Relaxed structures from a DFT study of InP (F-43m) with Pb on 1.56% of the In sites (3.1×10²⁰ cm⁻³); periodic array of neutral dopants, at the undoped r2SCAN+rVV10 lattice

They can include metastable forms, forms that only their symmetry keeps from distorting, and reference structures, such as a clean host or a free molecule. Many lattices were held, and may come from another functional.

A doped cell (63 In, 64 P and 1 Pb atoms, net moment 0.9 μB), relaxed in r2SCAN on the undoped crystal's lattice:
128
Lattice="0 11.7714 11.7714 11.7714 0 11.7714 11.7714 11.7714 0" pbc="T T T"
Pb 0 0 0
P 4.427 4.427 1.476
P 7.345 7.345 1.476
P 1.557 1.557 1.557
P 10.215 10.215 1.557
In 5.887 2.943 2.943
In 2.943 5.887 2.943
In 8.828 5.884 2.943
In 5.884 8.828 2.943
P 4.427 1.476 4.427
P 1.476 4.427 4.427
P 7.357 4.414 4.414
P 10.296 7.345 4.427
P 4.414 7.357 4.414
P 7.345 10.296 4.427
P 13.243 10.299 4.416
P 10.299 13.243 4.416
In 2.943 2.943 5.887
In 8.828 2.943 5.884
In 5.886 5.886 5.886
In 2.943 8.828 5.884
In 8.828 8.828 5.887
In 14.715 8.828 5.887
In 11.771 11.771 5.887
In 8.828 14.715 5.887
P 7.345 1.476 7.345
P 10.296 4.427 7.345
P 1.476 7.345 7.345
P 4.427 10.296 7.345
P 4.414 4.414 7.357
P 7.357 7.357 7.357
P 13.244 7.357 7.357
P 10.3 10.3 7.357
P 16.186 10.299 7.357
P 7.357 13.244 7.357
P 13.243 13.243 7.357
P 10.299 16.186 7.357
In 5.884 2.943 8.828
In 2.943 5.884 8.828
In 8.828 5.887 8.828
In 14.715 5.887 8.828
In 5.887 8.828 8.828
In 11.772 8.828 8.828
In 17.656 8.828 8.828
In 8.828 11.772 8.828
In 14.715 11.771 8.828
In 5.887 14.715 8.828
In 11.771 14.715 8.828
In 8.828 17.656 8.828
P 10.215 1.557 10.215
P 1.557 10.215 10.215
P 7.345 4.427 10.296
P 13.243 4.416 10.299
P 4.427 7.345 10.296
P 10.3 7.357 10.3
P 16.186 7.357 10.299
P 7.357 10.3 10.3
P 13.243 10.3 10.3
P 19.127 10.299 10.299
P 4.416 13.243 10.299
P 10.3 13.243 10.3
P 16.186 13.243 10.3
P 7.357 16.186 10.299
P 13.243 16.186 10.3
P 10.299 19.127 10.299
In 11.771 5.887 11.771
In 8.828 8.828 11.772
In 14.715 8.828 11.771
In 5.887 11.771 11.771
In 11.771 11.771 11.771
In 17.656 11.771 11.771
In 8.828 14.715 11.771
In 14.715 14.715 11.772
In 20.574 14.74 11.776
In 11.771 17.656 11.771
In 17.657 17.657 11.775
In 14.74 20.574 11.776
P 10.299 4.416 13.243
P 7.357 7.357 13.244
P 13.243 7.357 13.243
P 4.416 10.299 13.243
P 10.3 10.3 13.243
P 16.186 10.3 13.243
P 7.357 13.243 13.243
P 13.243 13.243 13.243
P 19.127 13.243 13.243
P 10.3 16.186 13.243
P 16.186 16.186 13.244
P 13.243 19.127 13.243
In 8.828 5.887 14.715
In 5.887 8.828 14.715
In 11.771 8.828 14.715
In 8.828 11.771 14.715
In 14.715 11.772 14.715
In 20.574 11.776 14.74
In 11.772 14.715 14.715
In 17.656 14.715 14.715
In 23.538 14.74 14.74
In 14.715 17.656 14.715
In 11.776 20.574 14.74
In 14.74 23.538 14.74
P 10.299 7.357 16.186
P 7.357 10.299 16.186
P 13.243 10.3 16.186
P 10.3 13.243 16.186
P 16.186 13.244 16.186
P 13.244 16.186 16.186
P 19.128 16.186 16.186
P 16.186 19.128 16.186
In 8.828 8.828 17.656
In 11.771 11.771 17.656
In 17.657 11.775 17.657
In 14.715 14.715 17.656
In 11.775 17.657 17.657
In 17.657 17.657 17.657
In 23.539 17.657 17.657
In 17.657 23.539 17.657
P 10.299 10.299 19.127
P 13.243 13.243 19.127
P 16.186 16.186 19.128
P 19.128 19.128 19.128
In 14.74 11.776 20.574
In 11.776 14.74 20.574
In 23.538 20.574 20.574
In 20.574 23.538 20.574
In 14.74 14.74 23.538
In 17.657 17.657 23.539
In 20.574 20.574 23.538
